## Ni2ZnSn in Fm-3m
r2SCAN meta-GGA results
average volume per atom: 13.4 Å³/atom

## ReP3 in Pnma
r2SCAN meta-GGA results
average volume per atom: 15.5 Å³/atom

## Ac2HgS4 in I-42d
r2SCAN meta-GGA results
average volume per atom: 31.4 Å³/atom

## Ru11ReO48 in P1
r2SCAN+rVV10 results
average volume per atom: 14.4 Å³/atom

## CuPt7N16 in R-3
r2SCAN meta-GGA results
average volume per atom: 9.3 Å³/atom

## CdAu2F8 in P4/mcc
r2SCAN meta-GGA results
average volume per atom: 15.5 Å³/atom
experimental value: volume 15.55 Å³/atom (diffraction)

## R-phase TiNi in P-3
r2SCAN meta-GGA results
average volume per atom: 13.3 Å³/atom
experimental value: volume 13.66 Å³/atom (diffraction)

## Ca2CdN2 in I4/mmm
r2SCAN meta-GGA results
average volume per atom: 17.1 Å³/atom

## Ti4C3O in R-3m
r2SCAN meta-GGA results
average volume per atom: 10.1 Å³/atom

## Cu2MgTe2 in R-3m, spin polarization neglected
r2SCAN+rVV10 results
average volume per atom: 21.7 Å³/atom

## Ti2Ge3 in Cmce
r2SCAN meta-GGA results
average volume per atom: 16.8 Å³/atom

## reidite (ZrSiO4) in I41/a
r2SCAN meta-GGA results
average volume per atom: 9.8 Å³/atom
experimental value: volume 10.09 Å³/atom (diffraction)

## D023-ZrGa3
r2SCAN meta-GGA results
average volume per atom: 17.0 Å³/atom

## NiIn24Si11S36 in P1
r2SCAN+rVV10 results
average volume per atom: 24.7 Å³/atom

## PbTe7S8O32 in P1
HSE06 hybrid DFT results
average volume per atom: 15.5 Å³/atom

## Cu3PS4 in P-43m, spin polarization neglected
r2SCAN meta-GGA results
average volume per atom: 22.7 Å³/atom
experimental value: Cu3PS4 (Pmn21): volume 17.52 Å³/atom (diffraction)

## PrPa2O6 in P-3m1
r2SCAN meta-GGA results
average volume per atom: 13.9 Å³/atom

## Ca3Ni6SiB2 in R-3m
r2SCAN meta-GGA results
average volume per atom: 13.3 Å³/atom

## Sc3Se2S in Immm
r2SCAN meta-GGA results
average volume per atom: 19.5 Å³/atom

## LiCuP in C2/m
r2SCAN meta-GGA results
average volume per atom: 13.9 Å³/atom

## HgSn3SbP in P21/m
r2SCAN+rVV10 results
average volume per atom: 27.0 Å³/atom

## Ga2MoO6 in Pbcn
r2SCAN+rVV10 results
average volume per atom: 10.1 Å³/atom

## PdTe in P42/m
r2SCAN+rVV10 results
average volume per atom: 24.1 Å³/atom
experimental value: PdTe (P63/mmc): volume 21.17 Å³/atom (diffraction)

## Ag2MgSiTe4 in I-4
r2SCAN meta-GGA results
average volume per atom: 31.3 Å³/atom

## Cs2ZnOs(CN)6 in Fm-3m
r2SCAN meta-GGA results
average volume per atom: 18.7 Å³/atom

## anatase TiO2 in I41/amd
HSE06 hybrid DFT results
average volume per atom: 11.3 Å³/atom
experimental value: volume 12.01 Å³/atom (diffraction)

## Sr2BiVO6 in Cmc21
r2SCAN meta-GGA results
average volume per atom: 16.5 Å³/atom

## Y6BiSe3 in P21/m
r2SCAN meta-GGA results
average volume per atom: 27.7 Å³/atom

## SnNbO4 in Cm
HSE06 hybrid DFT results
average volume per atom: 13.1 Å³/atom

## AgPd2PtS4 in P42/m
r2SCAN meta-GGA results
average volume per atom: 18.4 Å³/atom

## Mg4Nb2O9 in P-3c1
r2SCAN+rVV10 results
average volume per atom: 10.7 Å³/atom
experimental value: volume 10.79 Å³/atom (diffraction)

## Cs2ZnZrSe4 in Fddd
r2SCAN meta-GGA results
average volume per atom: 36.8 Å³/atom